We ran DFT (r2SCAN) on AlSi5As8(100) in P-42m and found that its surface energy γ is 0.62 J m-2.
When rock-salt TaC is calculated with r2SCAN+rVV10, the theoretical energy gap is 0.00 eV.
We ran DFT (r2SCAN) on Ga2Zr in Cmcm and found that its magnetic moment per atom is 0.00 μB per atom.
We ran r2SCAN+rVV10 on the (211) surface of YPd3S4 in Pm-3n and found that its WF is 5.04 eV.
We ran the study of a defect (r2SCAN, against HSE06's band edges) on hydrogen at an interstitial site in Dy4Te3S4 in C2/m and found that its mid-gap defect formation energy in the most favourable chemical-potential limit is 1.54 eV.
We ran r2SCAN+rVV10 on PdTcHf2 in Fm-3m and found that its average volume per atom is 17.4 Å³ per atom.
When the (121) surface of YAlO3 in Imma is calculated with DFT (r2SCAN), the ionization energy is 6.76 eV.
When AlAsO4 in I41md is calculated with r2SCAN+rVV10, the ΔEf is -2.23 eV atom⁻¹. In the lab, AlAsO4 (P3121) shows a formation enthalpy of -1431.1 kJ/mol (298.15 K).
We ran r2SCAN-D4 on CBr2(CN)2 and found that its lattice energy (U) is 63.4 kJ mol⁻¹ and its volume per mole of formula units is 88.7 cm³/mol.
When the (100) surface of rock-salt TiC in Fm-3m is calculated with DFT (PBE), the WF is 4.56 eV. When it is measured, the work function is 4.1 eV (rocksalt, (100) face).
When LiSrAsS4 in I-4 is calculated with r2SCAN+rVV10, the magnetic moment per atom is 0.00 μB per atom.
When CeN2H2 in P21/m is calculated with r2SCAN+rVV10, the theoretical energy gap is 1.55 eV.
When Ga2SnO4Cl2 in C2/m is calculated with r2SCAN+rVV10, the theoretical energy gap is 3.54 eV.
When RhThSi3(100) in I4mm is calculated with DFT (r2SCAN), the surface energy γ is 1.35 J m-2.
When KTiO2 in R-3m (no spin) is calculated with DFT (PBE), the ΔEf is -2.31 eV atom⁻¹.
When SnNa2Cl6 in R-3 is calculated with r2SCAN+rVV10, the density is 2.76 g/cm3 and the energy of cohesion is 3.15 eV atom⁻¹.